Within DFT (PBEsol), Pb₆SSe₄Te in P3m1 (remark: doubtful: the gap is so narrow that the bands may be inverted) is found to have a harmonic mean of the directional hole effective masses of 0.103 m0.
L21 TiCu₂Al was studied in DFT (PBEsol), where its volume equals 13.2 A^3/atom. Experiment gives it a volume of 13.66 Å³/atom (diffraction).
KRuAlH₆ in P312 was studied in DFT (PBEsol), where its calculated band gap equals 2.14 eV.
Ti₈Re in I4/mmm was studied in DFT (PBEsol), where its enthalpy of formation equals -0.04 eV per atom.
Mn16SnGe in C2/m was studied in PET-OMat-S (machine-learned potential) (remark: without LO-TO splitting), where its ω_max(Γ) equals 306 1/cm.
vanadium digermanide (VGe₂) in P6₂22 was studied in revTPSS, where its density of states N(E) averaged over approximately E_F ± 0.2 eV equals 0.613 states/eV per atom.
NaAcPb₂S₄ in Cccm was studied in r²SCANh (remark: doubtful: it includes the strain energy of another functional's geometry), where its relative energy vs. I4/mmm ordering equals 18.11 meV/atom.
SrCu2SnSb2 in P-3m1 was studied in DFT-LDA, where its enthalpy of formation equals -0.28 eV per atom.